Computed values

Within DFT-PBEsol, rhombohedral RbRhS2 (space group R-3m, #166) is found to have an atomic volume of 20.4 Å³ per atom.
tetragonal TaNb2Al (space group P4/mmm, #123) was studied in DFT-r2SCAN, where its atomic volume equals 17.4 Å³ per atom.
Within r2SCAN+D3(BJ), beta-GaSe (-0.75% uniaxial strain along [1-100]) is found to have an atomic volume of 24.5 Å³ per atom. As measured, unstrained GaSe (P63/mmc) has a volume of 24.24 Å³/atom (diffraction).
Within GFN1-xTB (tight binding), tetragonal ordered In0.6Al0.4P (space group I-4m2, #119) is found to have an atomic volume of 24.4 Å³ per atom.
monoclinic In4PN3 (space group Cm, #8) was studied in DFT-HSE06, where its atomic volume equals 17.7 Å³ per atom.
Within r2SCAN+D3(BJ), rhombohedral HfZrSnS6 (space group R3, #146) is found to have an atomic volume of 22.9 Å³ per atom.
Within DFT-r2SCAN, ScAlB2N4 (space group Pm) is found to have an atomic volume of 8.9 Å³ per atom.
zinc-blende Si0.5Ge0.5 (space group F-43m, #216) (at 4.5 GPa) was studied in DFT-r2SCAN, where its atomic volume equals 20.3 Å³ per atom.
tetragonal ordered Mg0.5Hg0.5Se (space group I-42d, #122) was studied in DFT-r2SCAN, where its atomic volume equals 27.8 Å³ per atom.
tetragonal SrLa2Hg3 (space group P4/mmm, #123) was studied in vdW-DF2, where its atomic volume equals 31.3 Å³ per atom.
trigonal GaAl3As3Sb (space group P3m1, #156) was studied in DFT (LDA), where its atomic volume equals 23.8 Å³ per atom.
Within PET-OMAD-S (machine-learned potential), tetragonal NbW5Ta2 (space group I4/mmm, #139) is found to have an atomic volume of 16.3 Å³ per atom.